Simulation summary

Crystal  Symmetry  Case  Method  Volume [Å³/atom]  measured
orthorhombic Ga4Sr3  Immm  -  r²SCAN+SOC  28.8  -
zinc-blende TeZn  -  -  bond-order (force field)  27.4  volume = 28.22 Å³/atom (diffraction)
HfCl2Br2  P2/c  -  PET-OMat-S+D3(BJ) (machine-learned potential)  30.1  -
Sr3V2O8  R-3m  +3% biaxial strain in the (10-10) plane  r²SCAN+SOC  14.5  unstrained Sr3V2O8 (R-3m): volume = 14.10 Å³/atom (diffraction)
cubic spinel CdIn2O4  -  -  PBEsol+D3(BJ)  13.7  volume = 13.75 Å³/atom (diffraction)
orthorhombic AgAuCs2S4Ti  C222  under 1 GPa  HSE06 hybrid DFT  27.3  -
In2AlBAs4  Amm2  at 2 GPa  r²SCAN+D3(BJ)  22.1  -
monoclinic Br2HfSe2  C2/m  -  BEEF-vdW  30.1  -
MgPb2Se3  P-3m1  -  vdW-DF-C09  26.3  -
trigonal BaMgO2  P3_121  -  r2SCAN meta-GGA  17.0  -
cubic InPtTa  F-43m  -  DFT (PBEsol)  19.8  -
InAlP2  R3m  +2% biaxial strain in the (11-20) plane  DFT (PBEsol)  23.5  -
monoclinic ordered Ge0.5Si1.5C3  Cm  under 15 GPa  PET-OMAD-S (machine-learned potential)  9.1  -
orthorhombic Ag2CaGeS4  I222  -  r2SCAN meta-GGA  21.9  -
SrMg2Y  Fm-3m  -  rMS-RPBEl  32.7  -
monoclinic HgSc2Se2Te2  C2  (001) in-plane biaxial strain of +3%  N12  34.2  -